1. fcc La: PET-OMAD-S (machine-learned potential) Poisson's ratio (Hill) 0.472, longitudinal wave speed cL in a polycrystal 2.094 km/s, S-wave velocity of the polycrystalline material 0.486 km/s, Debye temperature from elastic wave velocities 51.12 K; vs observed: Poisson's ratio 0.28 (fcc, polycrystal, derived from measured elastic moduli), Debye temperature 142 K (β, fcc); La (α, P63/mmc): longitudinal speed of sound 2770 m/s, transverse speed of sound 1540 m/s, or 1.54 km/s
2. AuCu3-type YIn3 in Pm-3m, on the lattice of YSn3: DFT-r2SCAN Poisson's ratio (Hill) 0.295, longitudinal wave speed cL in a polycrystal 3.333 km/s, S-wave velocity of the polycrystalline material 1.797 km/s, Debye temperature from elastic wave velocities 201.8 K
3. rock-salt BaTe in Fm-3m, +2% biaxial strain in the (110) plane: DFT-PBEsol Poisson's ratio (Hill) 0.252, longitudinal wave speed cL in a polycrystal 3.170 km/s, S-wave velocity of the polycrystalline material 1.825 km/s, Debye temperature from elastic wave velocities 172.2 K
4. diamond cubic Si in Fd-3m: DFT-PBE Poisson's ratio (Hill) 0.215, empirical Vickers hardness estimate 9.433 GPa, longitudinal wave speed cL in a polycrystal 8.681 km/s, S-wave velocity of the polycrystalline material 5.232 km/s, Debye temperature from elastic wave velocities 630.0 K; vs observed: Poisson's ratio 0.22 (diamond, single crystal), microindentation hardness 1150 kgf/mm², longitudinal speed of sound 8600 m/s, transverse speed of sound 5.39 km/s (single crystal), Debye temperature 640 K (diamond, 300 K)
5. β-SiC: DFT-PBEsol Poisson's ratio (Hill) 0.171, empirical Vickers hardness estimate 28.27 GPa, longitudinal wave speed cL in a polycrystal 12.10 km/s, S-wave velocity of the polycrystalline material 7.622 km/s, Debye temperature from elastic wave velocities 1147 K; vs observed: Poisson's ratio 0.17 (β), Vickers hardness 26 GPa (β), longitudinal speed of sound 11.2 km/s (cubic), Debye temperature 1200 K (3C, 300 K); SiC (P63mc): transverse speed of sound 7.62 km/s (ceramic, pressureless sintered Regular Hexoloy, residual porosity, density 3.152 g/cm3, ultrasonic)
6. cubic CdTe, at 3 GPa: DFT-PBEsol Poisson's ratio (Hill) 0.394, longitudinal wave speed cL in a polycrystal 3.409 km/s, S-wave velocity of the polycrystalline material 1.425 km/s, Debye temperature from elastic wave velocities 151.0 K; vs observed: CdTe (F-43m) at ambient pressure: Poisson's ratio 0.4, longitudinal speed of sound 3.08 km/s, Debye temperature 162 K; CdTe (zincblende, F-43m) at ambient pressure: transverse speed of sound 1.7 km/s (300 K)
7. CsI in Fm-3m: DFT (LDA) Poisson's ratio (Hill) 0.328, longitudinal wave speed cL in a polycrystal 2.208 km/s, S-wave velocity of the polycrystalline material 1.116 km/s, Debye temperature from elastic wave velocities 99.76 K; vs observed: CsI (CsCl structure, Pm-3m): Poisson's ratio 0.268 (polycrystal, 298 K, Voigt-Reuss-Hill average of single-crystal constants, from single-crystal elastic constants), transverse speed of sound 1.267 km/s (polycrystal, derived from elastic constants and density, VRH average); CsI (CsCl type, Pm-3m): longitudinal speed of sound 2.225 km/s (286 K, Hill average from single-crystal constants, ultrasonic pulse); CsI (Pm-3m): Debye temperature 125.6 K (from elastic constants, elastic constants at 4.2 K)
8. KCaF3 in Pm-3m: DFT-PBEsol Poisson's ratio (Hill) 0.283, longitudinal wave speed cL in a polycrystal 5.792 km/s, S-wave velocity of the polycrystalline material 3.184 km/s, Debye temperature from elastic wave velocities 410.3 K
9. RbBr in Fm-3m, on the lattice of RbI: DFT-PBE Poisson's ratio (Hill) 0.151, longitudinal wave speed cL in a polycrystal 1.817 km/s, S-wave velocity of the polycrystalline material 1.165 km/s, Debye temperature from elastic wave velocities 101.7 K; vs observed: unstrained RbBr (B1, Fm-3m): longitudinal speed of sound 2.58 km/s (polycrystal); unstrained RbBr (rock salt, Fm-3m): Poisson's ratio 0.298 (single crystal, 295 K, Hill average of single-crystal constants, ultrasonic pulse), transverse speed of sound 1.387 km/s (single crystal, 295 K, Hill average of single-crystal constants, ultrasonic pulse), Debye temperature 128.5 K (from elastic constants)
10. rock-salt ScP: PET-OMAD-S (machine-learned potential) Poisson's ratio (Hill) 0.256, longitudinal wave speed cL in a polycrystal 7.161 km/s, S-wave velocity of the polycrystalline material 4.102 km/s, Debye temperature from elastic wave velocities 517.2 K
11. NbSe in Pm-3m: DFT-PBEsol Poisson's ratio (Hill) 0.328, longitudinal wave speed cL in a polycrystal 5.444 km/s, S-wave velocity of the polycrystalline material 2.753 km/s, Debye temperature from elastic wave velocities 334.7 K
12. zinc-blende GaAs in F-43m: DFT-PBEsol Poisson's ratio (Hill) 0.242, empirical Vickers hardness estimate 6.523 GPa, longitudinal wave speed cL in a polycrystal 4.899 km/s, S-wave velocity of the polycrystalline material 2.858 km/s, Debye temperature from elastic wave velocities 333.3 K; vs observed: Poisson's ratio 0.24, Vickers hardness 6.8 GPa (load 0.5 N, 295 K), longitudinal speed of sound 5.24 km/s, transverse speed of sound 3.35 km/s (300 K), Debye temperature 344 K (zincblende, 300 K)
13. Li2O in Fm-3m: DFT-PBEsol Poisson's ratio (Hill) 0.166, longitudinal wave speed cL in a polycrystal 9.379 km/s, S-wave velocity of the polycrystalline material 5.937 km/s, Debye temperature from elastic wave velocities 970.7 K
14. rock-salt CsBr: DFT-PBE Poisson's ratio (Hill) 0.287, longitudinal wave speed cL in a polycrystal 2.213 km/s, S-wave velocity of the polycrystalline material 1.210 km/s, Debye temperature from elastic wave velocities 108.7 K; vs observed: CsBr (CsCl structure, Pm-3m): longitudinal speed of sound 2.464 km/s (polycrystal, derived from elastic constants and density, VRH average); CsBr (CsCl type, Pm-3m): transverse speed of sound 1.408 km/s (single crystal, 298 K, Hill average of single-crystal constants, ultrasonic pulse); CsBr (Pm-3m): Poisson's ratio 0.257 (polycrystal, 300 K, Hill average computed from single-crystal elastic constants), Debye temperature 125 K
15. half-Heusler YNiSb: DFT-PBEsol Poisson's ratio (Hill) 0.245, longitudinal wave speed cL in a polycrystal 5.031 km/s, S-wave velocity of the polycrystalline material 2.925 km/s, Debye temperature from elastic wave velocities 352.7 K
16. CaF2 in Fm-3m: DFT (LDA) Poisson's ratio (Hill) 0.298, longitudinal wave speed cL in a polycrystal 6.934 km/s, S-wave velocity of the polycrystalline material 3.720 km/s, Debye temperature from elastic wave velocities 531.6 K; vs observed: Poisson's ratio 0.29 (fluorite, isotropic polycrystal average), longitudinal speed of sound 6.655 km/s (fluorite, 298 K, Hill average of single-crystal constants, pulse ultrasonic), transverse speed of sound 3.67 km/s (295.5 K, Hill average of single-crystal constants), Debye temperature 475 K (calorimetric)
17. carobbiite (KF): DFT-PBEsol Poisson's ratio (Hill) 0.274, longitudinal wave speed cL in a polycrystal 4.761 km/s, S-wave velocity of the polycrystalline material 2.659 km/s, Debye temperature from elastic wave velocities 333.2 K; vs observed: Poisson's ratio 0.275 (rock salt, 295 K, Hill average of single-crystal constants, ultrasonic pulse), longitudinal speed of sound 4.641 km/s (298 K), transverse speed of sound 2.549 km/s (rock salt, 300 K, Hill average of single-crystal constants, ultrasonic pulse), Debye temperature 335.9 K (from elastic constants, ultrasonic elastic constants at low temperature)
18. zinc-blende CdSe in F-43m: DFT-PBEsol Poisson's ratio (Hill) 0.367, longitudinal wave speed cL in a polycrystal 3.598 km/s, S-wave velocity of the polycrystalline material 1.649 km/s, Debye temperature from elastic wave velocities 181.7 K; vs observed: CdSe (P63mc): Poisson's ratio 0.38 (polycrystal, 295 K, from pulse-echo speeds of sound), longitudinal speed of sound 3.86 km/s (single crystal, 300 K, piezoelectrically active mode), transverse speed of sound 1.54 km/s (single crystal, 300 K, piezoelectrically active shear mode), Debye temperature 181 K
19. rock-salt NaI: DFT-PBEsol Poisson's ratio (Hill) 0.273, longitudinal wave speed cL in a polycrystal 2.809 km/s, S-wave velocity of the polycrystalline material 1.569 km/s, Debye temperature from elastic wave velocities 162.7 K; vs observed: Poisson's ratio 0.27 (polycrystal, 298 K), longitudinal speed of sound 2.72 km/s (298 K), transverse speed of sound 1.518 km/s (NaCl structure, polycrystal, derived from elastic constants and density, VRH average), Debye temperature 164 K (cubic, single crystal)
20. rock-salt LiF, at 5 GPa: DFT-PBE Poisson's ratio (Hill) 0.229, longitudinal wave speed cL in a polycrystal 7.761 km/s, S-wave velocity of the polycrystalline material 4.601 km/s, Debye temperature from elastic wave velocities 762.7 K; vs observed: LiF (Fm-3m) at ambient pressure: Poisson's ratio 0.214, longitudinal speed of sound 7.323 km/s (isotropic speed), transverse speed of sound 4.31 km/s, Debye temperature 732 K (measured at about half the Debye temperature)
21. diamond-cubic Ge in Fd-3m: PBE+D3 Poisson's ratio (Hill) 0.193, longitudinal wave speed cL in a polycrystal 4.821 km/s, S-wave velocity of the polycrystalline material 2.974 km/s, Debye temperature from elastic wave velocities 339.2 K; vs observed: Poisson's ratio 0.278 (cubic), longitudinal speed of sound 5.18 km/s (293 K), transverse speed of sound 3.207 km/s (cubic, 0 K), Debye temperature 374 K (compiled low-temperature limit)
22. TaNbMo2 in Cmm2: DFT-r2SCAN Poisson's ratio (Hill) 0.342, longitudinal wave speed cL in a polycrystal 5.364 km/s, S-wave velocity of the polycrystalline material 2.627 km/s, Debye temperature from elastic wave velocities 343.6 K
23. La3ScN in Pm-3m: DFT-r2SCAN Poisson's ratio (Hill) 0.269, longitudinal wave speed cL in a polycrystal 4.184 km/s, S-wave velocity of the polycrystalline material 2.353 km/s, Debye temperature from elastic wave velocities 257.2 K
24. zinc-blende GaP: PET-OMAD-S (machine-learned potential) Poisson's ratio (Hill) 0.259, longitudinal wave speed cL in a polycrystal 5.771 km/s, S-wave velocity of the polycrystalline material 3.291 km/s, Debye temperature from elastic wave velocities 400.5 K; vs observed: Poisson's ratio 0.31 (single crystal), longitudinal speed of sound 6.32 km/s (298 K), transverse speed of sound 3.75 km/s, Debye temperature 446 K (300 K)
25. PtCu3 in Pm-3m: PET-OMAD-S (machine-learned potential) Poisson's ratio (Hill) 0.354, longitudinal wave speed cL in a polycrystal 4.509 km/s, S-wave velocity of the polycrystalline material 2.144 km/s, Debye temperature from elastic wave velocities 310.9 K
26. rock-salt AlN: PET-OMAD-S (machine-learned potential) Poisson's ratio (Hill) 0.159, longitudinal wave speed cL in a polycrystal 11.55 km/s, S-wave velocity of the polycrystalline material 7.354 km/s, Debye temperature from elastic wave velocities 1190 K; vs observed: AlN (P63mc): Poisson's ratio 0.238 (ceramic, hot pressed, 1% porosity), longitudinal speed of sound 10800 m/s, transverse speed of sound 6.4 km/s (from the single-crystal elastic constants); AlN (hexagonal, P63mc): Debye temperature 950 K (from elastic constants, from polycrystalline elastic constants)
27. half-Heusler TaRuSb: DFT-PBEsol Poisson's ratio (Hill) 0.328, longitudinal wave speed cL in a polycrystal 5.027 km/s, S-wave velocity of the polycrystalline material 2.543 km/s, Debye temperature from elastic wave velocities 317.3 K
28. TiNbMoAl in F-43m, on the lattice of TiNbMoRu: DFT-r2SCAN Poisson's ratio (Hill) 0.361, longitudinal wave speed cL in a polycrystal 6.463 km/s, S-wave velocity of the polycrystalline material 3.017 km/s, Debye temperature from elastic wave velocities 404.9 K
29. zinc-blende AlAs, at 4 GPa: DFT-PBEsol Poisson's ratio (Hill) 0.302, longitudinal wave speed cL in a polycrystal 6.044 km/s, S-wave velocity of the polycrystalline material 3.219 km/s, Debye temperature from elastic wave velocities 383.8 K; vs observed: AlAs (F-43m) at ambient pressure: longitudinal speed of sound 5.7 km/s (approximate, derived from GaAs/AlAs superlattice line frequencies with elastic model, along growth axis, Raman folded acoustic phonons); AlAs (sphalerite, F-43m) at ambient pressure: Debye temperature 417 K; AlAs (zincblende, F-43m) at ambient pressure: Poisson's ratio 0.3
30. C15 LaMg2 in Fd-3m: DFT-r2SCAN Poisson's ratio (Hill) 0.257, longitudinal wave speed cL in a polycrystal 4.241 km/s, S-wave velocity of the polycrystalline material 2.424 km/s, Debye temperature from elastic wave velocities 263.0 K
31. zinc-blende BeSe in F-43m, at 8 GPa: DFT (LDA) Poisson's ratio (Hill) 0.270, longitudinal wave speed cL in a polycrystal 6.386 km/s, S-wave velocity of the polycrystalline material 3.583 km/s, Debye temperature from elastic wave velocities 479.0 K
32. β-HgS: PET-OMAD-S (machine-learned potential) Poisson's ratio (Hill) 0.390, longitudinal wave speed cL in a polycrystal 3.175 km/s, S-wave velocity of the polycrystalline material 1.348 km/s, Debye temperature from elastic wave velocities 154.4 K; vs observed: HgS (cinnabar, P3121): longitudinal speed of sound 2.4 km/s, transverse speed of sound 1.27 km/s; HgS (phase not stated): Debye temperature 152 K (calorimetric, extrapolated to 0 K)